PBEsol gives Mg3Cd5O8 [P3m1, No. 156] (remark: doubtful: the gap is so narrow that the bands may be crossed or inverted) a calculated band gap of 0.14 eV.
EAM (force field) gives tetragonal Ta [P42/mnm, No. 136] a cell volume per atom of 18.2 Å^3/atom. Experimentally, Ta (P-421m) has a volume of 18.41 Å³/atom (diffraction).
r2SCAN gives Ni2WSb [Fm-3m, No. 225] a calculated band gap of 0.00 eV.
AM05 gives AgIn2 [R-3m, No. 166] a cell volume per atom of 22.2 Å^3/atom. Measurements on AgIn2 (I4/mcm) find a volume of 22.17 Å³/atom (diffraction).
AM05 gives MgCd2Se3 [P21, No. 4] (-1% strain applied along the [010] axis) a calculated min. direct gap of 1.236 eV.
r2SCAN gives hexagonal La2O3 [P-3m1] (+1% biaxial strain in the (0001) plane, other dimensions held) a calculated band gap of 4.19 eV. As measured, unstrained La2O3 (P-3m1) has a band gap of 6.0 eV.
MS2 gives AuGa2 [Fm-3m] an electronic DOS in a window of about ±0.2 eV centered on the Fermi energy of 0.291 states/eV per atom and an average vF of 11.49 10⁵ m/s.
LDA predicts that dhcp Al [P63/mmc] (started as P63/mmc) has a cell volume per atom of 15.9 Å^3/atom. Measurements on Al (Fm-3m) find a volume of 16.60 Å³/atom (diffraction).